We ran r2SCANh on Co substituting for Ru in RuAl2 [Fddd] (1 in 8) and found that its calculated widest gap near the Fermi level is 0.308 eV, its calculated gap between filled and empty levels is 0.308 eV, its net spin moment of the cell is 1 μB and its largest spin moment on one atom is 1.225 μB. In experiments on undoped RuAl2 (Fddd), the band gap is 0.3 eV (polycrystal, 95% dense, Arrhenius fit of resistivity above 500 K). We ran PBE on the (100) surface of LuZrAu4 [C2/m] (13.3 Å film) and found that its mean distance to the nearest neighbour is 2.924 Å, its distance between the film's outermost nuclei is 11.87 Å and its shortest distance between two atoms is 2.863 Å. When the rhombohedral perovskite CsGeBr<sub>3</sub>(11-20) surface (t<sub>film</sub> = 16.0 Å) is calculated with PBE0@PBE, the electron affinity is 2.90 eV. We ran PBEsol on rock-salt AlAs [Fm-3m] and found that its volume is 18.1 Å³ per atom. Experimentally, AlAs (F-43m) has a volume of 22.67 Å³/atom (diffraction). We ran PBE on Sr<sub>3</sub>CdFe<sub>2</sub>O<sub>6</sub> [C2/m] and found that its density of states within about 0.4 eV of the Fermi level is 0.332 states/eV per atom, its spin polarisation near the Fermi level is -53.95 % and its largest spin moment on one atom is 2.995 μB. When a two-dimensional crystal of HfZr<sub>2</sub>Se<sub>6</sub> is calculated with PBEsol, the ionization potential is 5.51 eV. When a two-dimensional crystal of rhombohedral WS<sub>2</sub> (2L) is calculated with HSE06 (remark: doubtful), the ionization potential is 5.63 eV. In experiments on WS2 (R3m), the ionisation energy is 5.74 eV (film, 1 layer). When AlGa7N8 [P3m1] is calculated with PBEsol, the energy of mixing from GaN and AlN in the P63mc structure is 2.105 meV/atom. When a neutral Pb vacancy in Sr2In2GaPb [P3m1] (24-atom cell) is calculated with PBE, the mean outward shift of the defect site's first shell of neighbours is -0.655 Å and the largest shift of a host atom is 0.657 Å. When Sc substituting for Ga (site 2 of 2) in MgGa2GeN4 [I-4] (1 in 10) is calculated with HSEsol, the calculated widest gap near the Fermi level is 3.280 eV and the calculated gap between filled and empty levels is 3.280 eV. We ran r2SCAN+rVV10 on a P<sub>Ge</sub> center (6-fold site) in Ge<sub>3</sub>F<sub>8</sub> [P2<sub>1</sub>/c] (x_P = 16.7%) and found that its lattice constant a is 4.857 Å, its lattice constant b is 5.078 Å, its mean distance from the doped site to its 6 nearest neighbours is 1.621 Å and its change in volume per atom is 3.068 %. When a Sb<sub>As</sub> center (site 3 of 8) in As<sub>4</sub>P [Cm] (site fraction 1/24) is calculated with r2SCAN (remark: doubtful: it includes the strain energy of another functional's geometry), the substitution energy is 0.20 eV. We ran r2SCAN on a neutral S vacancy in KAuS [Cmcm] (24-atom cell, from the pure elements) and found that its defect formation energy is 2.47 eV. We ran SCAN on TiNb<sub>2</sub>TaO<sub>8</sub> [Pm] and found that its density of states within about 0.4 eV of the Fermi level is 0.479 states/eV per atom. When VGe<sub>3</sub> [Pm-3n] is calculated with PBEsol, the lattice constant a is 5.012 Å. We ran PBE on the (010) surface of Ga5AlAs6 [Cm] (6.1 Å film) (remark: doubtful: the reference from which the result counts may be unsound) and found that its surface energy is 0.60 J/m². When the (001) surface of Ag2Ni3Sn2 [C2/m] (10.0 Å film) is calculated with PBEsol, the work function is 4.34 eV. We ran PBE on the WTi<sub>5</sub>C<sub>6</sub>(100) surface [C2/m] (t<sub>film</sub> = 12.8 Å) and found that its density of states within about 0.2 eV of the Fermi level is 0.228 states/eV per atom. We ran r2SCAN on a Cu<sub>Zn</sub> center (site 2 of 2) in MgCd<sub>3</sub>Zn<sub>2</sub>O<sub>6</sub> [P3m1] (x_Cu = 25%) and found that its net spin moment of the cell is 1.089 μB and its largest spin moment on one atom is 0.706 μB. When a neutral Ag<sub>In</sub> center in AgInTe<sub>2</sub> [R3m] (28-atom supercell, referenced to the pure elements) is calculated with PBE, the defect formation energy is 0.54 eV. When TiSnS<sub>4</sub> [Imma] is calculated with PBE, the volume is 22.4 Å³ per atom. When Al4Sb3As [P-43m] is calculated with PBE, the hole mass (harmonic mean over directions) is 0.168 m_e, the shear modulus (Hill average) is 31.26 GPa, the Young's modulus (Hill average) is 78.48 GPa, the highest zone-centre vibration of the computed cell is 342.9 cm⁻¹ and the energy of mixing from AlAs and AlSb in the F-43m structure is 22.74 meV/atom. When a (11-20) film of CdHgTe2 (about 7 Å thick ({110} on the underlying cubic axes)) is calculated with PBEsol, the electron affinity is 4.15 eV. When the ordered Sn<sub>0.25</sub>Si<sub>0.75</sub>C(11-20) surface [R3m] (t<sub>film</sub> = 8.1 Å) is calculated with PET-OMAD-S (machine-learned potential), the surface energy is 2.20 J/m². We ran RPBE on the (10-11) surface of BaCd2P2 [P-3m1] (10.3 Å film) (remark: doubtful: it includes the strain energy of another functional's geometry) and found that its surface energy is 0.26 J/m². We ran PBE on the Ba<sub>2</sub>OS(11-20) surface [P3m1] (t<sub>film</sub> = 4.6 Å) and found that its surface energy is 0.22 J/m². We ran revPBE on a neutral O<sub>i</sub> center in LaAgHf<sub>2</sub>O<sub>6</sub> [Pmn2<sub>1</sub>] (40-atom supercell, referenced to the pure elements) (remark: doubtful: it includes the strain energy of another functional's geometry) and found that its defect formation energy is 1.28 eV. We ran LDA on a neutral Ni<sub>Co</sub> center in CoNiO<sub>3</sub> [R-3] (40-atom supercell, referenced to the pure elements) (remark: doubtful: it includes the strain energy of another functional's geometry) and found that its defect formation energy is 0.81 eV. We ran PBEsol on Ge<sub>2</sub>BiSbTe<sub>5</sub> [Cm] and found that its lattice constant a is 13.46 Å, its lattice constant b is 6.052 Å and its lattice constant c is 9.476 Å. When CoNiGeSi [Pmc2<sub>1</sub>] is calculated with MACE-MPA-0 (machine-learned potential) (remark: without LO-TO splitting), the top optical phonon is 340 cm⁻¹. We ran LDA on a neutral Vac<sub>Al</sub> center (site 1 of 2) in ScGaAl<sub>2</sub>O<sub>6</sub> [R3] (40-atom supercell, referenced to the pure elements) (remark: doubtful: it includes the strain energy of another functional's geometry) and found that its defect formation energy is 12.94 eV. We ran revPBE on the TiSiGe(001) surface [P2/c] (t<sub>film</sub> = 6.3 Å) and found that its work function is 4.44 eV.